Calculated properties

ordered Nb₂W₀.₅Mo₂.₅ [P4/mmm], (110) surface plane, 6.8 Å slab
functional: r2SCAN+SOC
remark: doubtful: it includes the strain energy of another functional's geometry
surface energy: 2.96 J/m2

tetragonal BaO2 [I4/mmm], Si substituting for O, 1 in 16
functional: r2SCAN+rVV10
substitution energy: 4.34 eV

MgLa₂Pt₃Sn₄ [P4̄m2], neutral La vacancy, 30 atoms/cell
functional: r2SCAN meta-GGA
mean outward shift of the defect site's first shell of neighbours: -0.009 Å
largest shift of a host atom: 0.117 Å

ThSi2-type YSi2 [I41/amd], (110) surface, 11.1 Å film
functional: r2SCAN meta-GGA
work function: 3.89 eV
measured: YSi2 (phase not stated): work function = 3.2 eV (thermionic emission)

Ga₂B₃N₅ [Cm], neutral N vacancy (site 2 of 5), 30 atoms/cell
functional: DD-PBE0
theoretical widest gap near the Fermi level: 1.739 eV
theoretical gap between filled and empty levels: 1.282 eV
net spin moment of the cell: 0.997 μB
largest spin moment on one atom: 0.164 μB

Ga6AlBAs8 [Pm], neutral Al-on-Ga antisite (site 5 of 6), 64-atom cell
functional: RS-DDH
theoretical widest gap near the Fermi level: 0.920 eV
theoretical gap between filled and empty levels: 0.920 eV

In₅Al₂As₇ [P1], neutral antisite In on the As sublattice (site 6 of 7), 28-atom cell, μi = μi(pure element)
functional: MACE-MPA-0 (machine-learned potential)
formation energy: 1.77 eV

Mo₃Si₄ [I4/mmm], neutral Si vacancy (10-fold site), Mo-rich case, periodic cell with 35 atoms
functional: HSE06 hybrid DFT
remark: doubtful: it includes the strain energy of another functional's geometry
formation energy: 2.22 eV

IrCo [R3̄m]
functional: HSE12
remark: doubtful: the cells may be in different spin or electronic states, so their differences needn't come from the stated change
magnetic moment: 1.42 μB/atom

Mg5CuNi2O8 [P4/mmm]
functional: TASK
remark: doubtful
density of states within about 0.4 eV of the Fermi level: 0.074 states/eV per atom
spin polarisation near the Fermi level: 65.01 %
largest spin moment on one atom: 1.689 μB

CdSbO₂Cl [P2₁/m], (010) surface plane, 6.0 Å slab
functional: r2SCAN meta-GGA
surface energy: 0.54 J/m2

Co4Pd8Ni3Pt [R3m]
functional: EAM (force field)
bulk modulus: 181 GPa

YScIrNi [F4̄3m], neutral antisite Ir on the Ni sublattice, 32-atom cell, μi = μi(pure element)
functional: PET-OMat-S (machine-learned potential)
formation energy: -0.71 eV

YCoGe2 [Cmcm]
functional: DFT-LDA
remark: doubtful: it includes the strain energy of another functional's geometry
formation energy: -0.73 eV/atom

MgNi₂In, slab model of the (101̄0) surface, roughly 11 angstroms thick, using the ordered phase's crystallographic axes, outermost indium atoms replaced by gallium
functional: DFT (PBEsol)
density of states within about 0.2 eV of the Fermi level: 0.734 states/eV per atom

CsAcS₂ [R3̄m], (112̄0) surface plane, 8.9 Å slab
functional: HSE06 hybrid DFT
theoretical smallest direct gap: 3.199 eV

MoFeIr₆ [P4/mmm], neutral Fe vacancy, 32-atom cell, μi = μi(pure element)
functional: r2SCAN+rVV10
remark: not the ground state; doubtful: it includes the strain energy of another functional's geometry
formation energy: 2.47 eV

HfNiGe [P63mc], (10-10) surface, 14.0 Å film
functional: DFT (PBEsol)
theoretical band gap: 0.00 eV

ordered CdS₀.₄Se₀.₆ [Cm]
functional: PET-MAD-S 1.6 (machine-learned potential)
formation energy: -0.79 eV/atom

NdBi2O4I [P4/mmm]
functional: SOGGA11
largest spin moment on one atom: 2.856 μB

Sc6HfZrO12 [Pm]
functional: MACE-MPA-0 (machine-learned potential)
formation energy: -3.52 eV/atom

Zr₂AgIn [P4/mmm]
functional: HSEsol
density of states within about 0.4 eV of the Fermi level: 0.653 states/eV per atom

Nb3Ag2 [I4/mmm]
functional: DFT (PBEsol)
density of states within about 0.2 eV of the Fermi level: 0.650 states/eV per atom
shear modulus (Hill average): 63.38 GPa
Young's modulus (Hill average): 168.4 GPa
elastic constant C11: 234.8 GPa
elastic constant C12: 141.8 GPa
elastic constant C13: 121.2 GPa

wolframite-type gallium orthotantalate, Co atom occupying a Ga lattice site, site fraction 1/4
functional: DD-RSH-CAM
theoretical widest gap near the Fermi level: 5.868 eV
theoretical gap between filled and empty levels: 5.868 eV
measured: undoped GaTaO4 (P2/c): band gap = 4.61 eV (powder, diffuse reflectance)

Ag₂N₂C₂SO [Pm]
functional: rev-vdW-DF2
volume: 17.2 Å³/atom

ordered Mg₀.₅Zn₀.₂₅Cd₀.₂₅S [Cm]
functional: HSE06 hybrid DFT
electron effective mass: 0.23 m_e

Cd2HgO3 [R-3m], (11-20) surface, 3.4 Å film
functional: HSE06 hybrid DFT
surface energy: 0.42 J/m2

Cd₂ZnS₂Te [Imm2], (010) surface plane, 6.3 Å slab
functional: SG4
ionization potential: 4.99 eV

SrMg5SeS5 [P1]
functional: SCAN+rVV10
remark: doubtful: it includes the strain energy of another functional's geometry
energy of mixing from SrMg5Se6 and SrMg5S6 in the C2/m structure: 6.837 meV/atom

C40 chromium disilicide [P6₂22], Au atom occupying a Cr lattice site, site fraction 1/9
functional: DFT (PBEsol)
theoretical gap between filled and empty levels: 0.000 eV

HfTe [P6̄m2], (112̄0) surface plane, 9.2 Å slab
functional: HSEsol
work function: 3.71 eV

TiIrO4 [I41md], (110) surface, 6.9 Å film
functional: r2SCAN meta-GGA
mean distance to the nearest neighbour: 1.872 Å
distance between the film's outermost nuclei: 6.566 Å
shortest distance between two atoms: 1.805 Å